First-principles data

r2SCAN+rVV10 gives P3N3Br3F3 (Cmc2_1) a calculated band gap of 4.99 eV.
HSE06 hybrid DFT predicts that Cr2Li2O7 (C2/c) has a calculated band gap of 3.81 eV.
HSE06 hybrid DFT predicts that BN (F-43m) has a calculated band gap of 5.79 eV. Experiment gives it a band gap of 6.0 eV (cubic).
r2SCAN+U gives Cr2BaO4 (Pmmn) a calculated band gap of 2.58 eV.
HSE06 hybrid DFT gives Ba2VSi2O8 (P4bm) a calculated band gap of 4.13 eV.
HSE06 hybrid DFT gives beta-KSiH3 a calculated band gap of 3.14 eV.
HSE06 hybrid DFT gives Na2Cu2Si4O11·2H2O (P-1) a calculated band gap of 4.46 eV.
DD-r2SCANH predicts that perovskite GaDyO3 (remark: 4f levels left out) has a calculated band gap of 6.94 eV.
r2SCAN0 gives MoLaO4 (C2/c) a calculated band gap of 2.50 eV.
evGW0 gives ordered Sc0.25Al0.75N (Amm2) a calculated band gap of 4.74 eV.
G0W0 with spin-orbit coupling predicts that GaY3O6 (Cmc2_1) has a calculated band gap of 6.03 eV. As measured, it has a band gap of 5.49 eV (powder, UV-visible absorption).
HSE06+D3 gives GaCdCuS3 (Cm) a calculated band gap of 1.55 eV.
HSE06 hybrid DFT gives CdNdCsTe3 (Cmcm) (remark: 4f levels left out) a calculated band gap of 2.15 eV.
HSE06 hybrid DFT gives Li2PdCl4 (Cmce) a calculated band gap of 2.65 eV.
r2SCANh gives MgZrN2 (I41/amd) a calculated band gap of 1.62 eV.
HSE06+D3 gives Zn2Cd3TeSe4 (Imm2) a calculated band gap of 1.34 eV.